Crystal & Symmetry & System & observed & Method & Remark & Result \\
\hline
marcasite-type RuP2 & Pnnm & on the r2SCAN structure & - & PBEsol-1/2 & - & calculated least direct gap 1.11 eV \\
CsSCN & Pnma & - & Debye temperature 132 K (from elastic constants, from room-temperature ultrasonic elastic constants) & r²SCAN & - & longitudinal speed of sound 2.60 km/s; transverse speed of sound 1.30 km/s; Debye temperature 141 K \\
Cs2AgBiCl6 double perovskite & - & - & - & optB86b-vdW & - & formation energy -1.5 eV/atom \\
monoclinic ZnAs2 & - & - & formation enthalpy -73.61 kJ/mol, or -0.2543 eV/atom (emf of a molten-salt cell) & SCAN & - & formation energy -0.2 eV/atom \\
Li2B4O7 & I41cd & - & C11 135 GPa (tetragonal (4mm), single crystal), C12 1.5 GPa (tetragonal), C13 29.7 GPa (single crystal, 298 K) & PBE0 & - & isotropic shear modulus 44.7 GPa; isotropic Young's modulus 98.8 GPa; isotropic Poisson's ratio 0.106; elastic constant C11 130 GPa; elastic constant C12 6.8 GPa; elastic constant C13 25.5 GPa \\
GdN & Fm-3m & - & volume 15.62 Å³/atom (diffraction) & HSE06 & - & volume 15 Å³/atom \\
monoclinic TlGaSe2 & - & using the r2SCAN-rVV10 relaxed structure & band gap 1.93 eV (indirect) & r²SCAN0 & - & calculated band gap 2.7 eV \\
L12 Zr3Al & - & - & - & PBE+D3 & - & bulk modulus 107 GPa \\
orthorhombic BeSiN2 & - & - & a = 2.869, c = 4.668 Å (mean value; basic cell, superstructure ignored, on the paper's own axes) & HSE06+D3 & - & lattice constant a 4.926 Å; lattice constant b 5.683 Å; lattice constant c 4.622 Å \\
CsYTe3O8 & R-3 & - & - & HSEsol & - & calculated least direct gap 4.70 eV \\
nantokite (CuCl) & - & - & highest zone-centre phonon 173 cm⁻¹ (single crystal, 80 K, Raman) & AM05 & without LO-TO splitting & highest zone-center phonon 154 cm-1 \\
YRh2 & Fd-3m & - & formation enthalpy -196 kJ/mol, or -0.678 eV per atom (by direct-synthesis calorimetry) & PET-MAD (a learned potential that was trained on r²SCAN), at its own relaxed structure and not DFT's & - & formation energy -0.8 eV/atom \\
alpha-GeSe & Pnma & using the r2SCAN-rVV10 relaxed structure & band gap 1.16 eV (orthorhombic) & LC-ωPBE & - & calculated band gap 5.4 eV \\
Cr & Im-3m & - & C44 100.8 GPa (bcc, single crystal, 298 K, adiabatic) & HSE06 & - & elastic constant C33 225 GPa; elastic constant C44 99.5 GPa; elastic constant C66 99.5 GPa \\
cubic SrCl2 & - & - & formation enthalpy -828.4 kJ/mol (298 K) & optB88-vdW & - & formation energy -2.8 eV/atom \\
Eu & Im-3m & - & - & revPBE+D3 & in its own antiferromagnetic order & magnetic moment 0.0 μB/atom \\